Computed values

Formula  Space group  Functional  Remark  Enthalpy of formation [eV/atom]  expt.
Pb2MnI6  P-31m  r2SCAN+rVV10  -  -1.0  -
Ra2LaFeO6  Fm-3m  r2SCAN+rVV10  not the ground state  -2.7  -
Al4ZrTiO10  Amm2  MACE-MPA-0 (machine-learned potential)  -  -3.2  -
HfZrCS  R3m  GAM  -  -0.8  -
In$_2$Al$_2$P$_3$Sb  R3m  PET-MAD-S 1.6 (machine-learned potential)  -  -0.4  -
LuAlO3  P21/m  LDA  -  -3.6  -
Zr$_2$AlIn  Pmmm  PET-OMAD-S (machine-learned potential)  -  -0.4  -
WHfNbO$_6$  P312  r2SCAN  -  -2.6  -
Cu2InScO4  C2/m  r2SCAN+rVV10  -  -2.0  -
In3GaAs4  P-4m2  WC  doubtful: it includes the strain energy of another functional's geometry  -0.2  -
Cd3Pt4Al  I4/mmm  r2SCAN  -  -0.5  -
cadmium polonide  F-43m  r2SCAN+rVV10+SOC  -  -0.2  -
TiNi$_2$Al$_3$  P-3m1  r2SCAN  -  -0.5  -
TaMo3Ru4Au4  Imm2  HSE06  -  0.1  -
BaCu2BP  I4mm  r2SCAN  -  -0.2  -
K$_2$CdSiS$_3$Te  Cm  LDA  doubtful: it includes the strain energy of another functional's geometry  -0.9  -
MgSc2O4  R3m  LDA  doubtful: it includes the strain energy of another functional's geometry  -3.6  -
BiIn2SbTe6  Pm  SCAN+rVV10  -  -0.2  -
Er$_3$InO  Pm-3m  MACE-MPA-0 (machine-learned potential)  -  -1.5  -
Sc$_2$ZnAl$_3$  R-3m  SCAN+rVV10  -  -0.5  -
FeNi$_2$Te$_4$  C2/m  r2SCAN  -  -0.1  -
K$_2$Ag$_2$ThS$_4$  C2/m  rev-vdW-DF2  doubtful: it includes the strain energy of another functional's geometry  -1.3  -
Zr$_3$C$_2$Si  P6$_3$/mmc  HSE06  -  -1.0  -
potassium hexafluoropalladate(IV)  P-3m1  HSE06  -  -2.2  formation enthalpy -2040 kJ/mol (at 298 K, by solution calorimetry)
Sc$_2$Cu$_3$Ga  R-3m  LDA  doubtful: it includes the strain energy of another functional's geometry  -0.4  -
BaMgO$_2$  P3$_1$21  PBEsol+D3(BJ)  -  -2.8  -
YCu$_4$In  F-43m  LDA  doubtful: it includes the strain energy of another functional's geometry  -0.3  -
HfTi$_3$CN  Amm2  HSE06  -  -1.1  -
MoNi$_2$Cu  P4/mmm  PET-OMat-S (machine-learned potential)  -  0.0  -
MgCu4P2  P42/mnm  rVV10  doubtful: it includes the strain energy of another functional's geometry  -0.1  -
In$_3$SeS  P2/m  vdW-DF-cx  doubtful: it includes the strain energy of another functional's geometry  -0.4  -
AuPt$_2$  P-3m1  HSE06  doubtful: it includes the strain energy of another functional's geometry  0.0  -